Crystal	Space group	System	Functional	Result	experiment
B-Ta2O5	C2/c	-	evGW0@r²SCAN	calculated min. direct gap 5.117 eV	Ta2O5 (Amm2): band gap = 4.0 eV (powder, diffuse reflectance)
Pd5PbAs	P4/mmm	-2.4% biaxial strain in the (001) plane	PET-MAD-S 1.6 (machine-learned potential)	average volume per atom 16.4 A^3/atom	-